| Formula | Symmetry | observed | Functional | Cell volume per atom [Å^3/atom] |
|---|---|---|---|---|
| Ta₅Mo₂ | I4/mmm | - | DFT-PBEsol | 16.9 |
| L21 TiCo₂Sn | - | volume 13.96 Å³/atom (diffraction) | DFT-PBEsol | 13.5 |
| Li₄OBrCl | Cmcm | - | PBEsol+D3 | 13.6 |
| stibnite-type bismuth sulphide | - | volume 25.35 Å³/atom (diffraction) | HSE06+D3 | 25.1 |
| Pd₂In₃Pb | Fmm2 | - | DFT (LDA) | 20.1 |
| scheelite-type yttrium vanadate | I4₁/a | YVO4 (I41/amd): volume 13.28 Å³/atom (diffraction) | PET-OMat-S (machine-learned potential) | 12.2 |
| BaMn₃As₃ | P6₃/m | - | PET-OMat-S (machine-learned potential) | 20.1 |
| WAl₂ | Fmmm | - | DFT-r2SCAN | 15.2 |
| TaV₃Cu₂ | Amm2 | - | DFT-PBEsol | 13.2 |
| BeSn₂ZnTe₄ | P1̄ | - | PET-OMAD-S (machine-learned potential) | 25.3 |
| Mg₃Y₃PtPd₂ | P6̄2m | - | PET-OMat-S (machine-learned potential) | 21.8 |
| In₂AlGaSe₄ | Pm | - | DFT-PBEsol | 23.7 |